Computed values

Crystal	Space group	Case	measured	Theory	Remark	Result
Ba₂CuO₃	Immm, #71	-	-	DFT (r2SCAN)	-	lattice constant a 3.801 Å; lattice constant b 4.117 Å; lattice constant c 13.05 Å; density 6.281 g/cm³; mean distance to the nearest neighbour 2.195 Å
Na2PbOTe	P4/mmm	-	-	vdW-DF2	-	volume 24.1 Å³ per atom
K₂GaBiO₄	P2/m, #10	-	-	DFT-PBEsol	-	mean electronic relative permittivity 4.784; long-wavelength refractive index (mean over directions) 2.187
SrNi₂B₂N	I4/mmm, #139	-	-	hybrid DFT (HSE06)	-	lowest optical phonon at the zone centre (negative if imaginary) 160.0 cm⁻¹
Ti₂InC	P6₃/mmc, #194	-	-	PET-OMat-S (machine-learned potential)	-	volume 15.2 Å³ per atom
MgCd₂Se₃	Cmc2₁, #36	under biaxial strain of -1% in the (001) plane	-	DFT-PBEsol	-	energy relative to the unstrained cell 1.372 meV/atom; mean in-plane stress, positive in tension -0.806 GPa
Zn₈PdPt	P4/m, #83	-	-	MACE-MPA-0 (machine-learned potential)	-	shear modulus (Hill average) 35.21 GPa; Young's modulus (Hill average) 94.53 GPa; elastic constant C11 137.3 GPa; elastic constant C12 76.54 GPa; elastic constant C13 85.46 GPa; elastic constant C33 129.9 GPa
Sr3CuAg2As3	R32	-1% biaxial strain in the (10-10) plane	-	DFT (r2SCAN)	without LO-TO splitting	highest zone-center phonon 221 cm⁻¹
Hg₂InAlI₄	P1, #1	under biaxial strain of +1.5% in the (001) plane	-	DFT (r2SCAN)	-	volume 41.4 Å³ per atom
Si3GeC6	Cm	+1.5% biaxial strain in the (100) plane, other dimensions held	-	hybrid DFT (HSE06)	-	mean distance to the nearest neighbour 1.746 Å; shortest distance from C to its first shell of neighbours 1.618 Å; longest distance from C to its first shell of neighbours 1.944 Å
Ti₃NbC₄	R-3m, #166	-	-	DFT-PBEsol	-	phonon-limited resistivity at 300 K 19.3 μΩ cm
ZnHfO₃	R3c, #161	-	-	DFT-PBEsol	-	static dielectric constant 30.0
RbNaZnS₂	C2/c, #15	[010], [100] shear strain component = +5.4%	-	DFT (r2SCAN)	-	static dielectric constant 9.7
SrAg₃AlGa	P6₃/mmc, #194	-	-	r2SCAN+SOC	-	volume 20.7 Å³ per atom
SrGa4O7	C2/c	+0.75% uniaxial strain along [010]	-	hybrid DFT (HSE06)	-	calculated smallest direct gap 4.355 eV
Mg₂ZnSn₃O₆	Fmm2, #42	-	-	DFT-PBEsol	doubtful	hole mass (harmonic mean over directions) 0.798 m_e
Ta2Ti2Ir3Rh	Fmmm	on the lattice of Ta2Mn2Ir3Rh	-	DFT (r2SCAN)	without LO-TO splitting	highest zone-center phonon 283 cm⁻¹
AlB2-type HfB₂	P6/mmm, #191	-	volume 9.90 Å³/atom (diffraction)	rev-vdW-DF2	-	volume 9.9 Å³ per atom
LaAuAl	P-62m, #189	-	-	DFT-PBEsol	-	formation energy -0.74 eV per atom
MnPd₂Pt	P4/mmm, #123	-	-	hybrid DFT (HSE06)	without LO-TO splitting	highest zone-center phonon 217 cm⁻¹
Ni6InSn5	R32	-	-	BLYP	doubtful: it includes the strain energy of another functional's geometry	energy of mixing from NiSn and NiIn in the P63/mmc structure -5.676 meV/atom
NiAgIn₄	P4/mmm, #123	-	-	DFT-PBEsol	without LO-TO splitting	highest zone-center phonon 190 cm⁻¹
In2AlBSb4	P-42m	-	-	DFT-PBEsol	-	bulk modulus 55 GPa
zinc-blende CdTe	F-43m	-	band gap 1.44 eV	r2SCANh	-	calculated smallest direct gap 1.641 eV
Zr2ZnAl	Cmmm	-	-	DFT-PBEsol	-	volume 18.3 Å³ per atom
Y₄InAl	P-6m2, #187	-	-	r2SCAN+SOC	-	formation energy -0.43 eV per atom
CaHP	Pnma, #62	-	-	PET-MAD-S 1.6 (machine-learned potential)	-	shear modulus (Hill average) 31.67 GPa; Young's modulus (Hill average) 77.93 GPa; Poisson's ratio (Hill average) 0.231; longitudinal speed of sound in a polycrystal 6.326 km/s; transverse speed of sound in a polycrystal 3.744 km/s; elastic Debye temperature 474.2 K
WPd₃	I4/mmm, #139	-	-	r2SCAN+D3(BJ)-ATM	-	calculated band gap 0.00 eV
Fr₄Br₃I	Cmmm, #65	-	-	GAM	doubtful	hole mass (harmonic mean over directions) 1.862 m_e
AlOCl	Pmmn, #59	-	-	SevenNet-0+D3(BJ) (machine-learned potential)	-	highest zone-centre vibration of the computed cell 765.4 cm⁻¹
Cu₆SiO₈	F-43m, #216	-	-	MACE-MPA-0 (machine-learned potential)	-	lowest optical phonon at the zone centre (negative if imaginary) 27.99 cm⁻¹
Re₃MoSe₂Te₆	P3m1, #156	-	-	rVV10	-	volume 25.5 Å³ per atom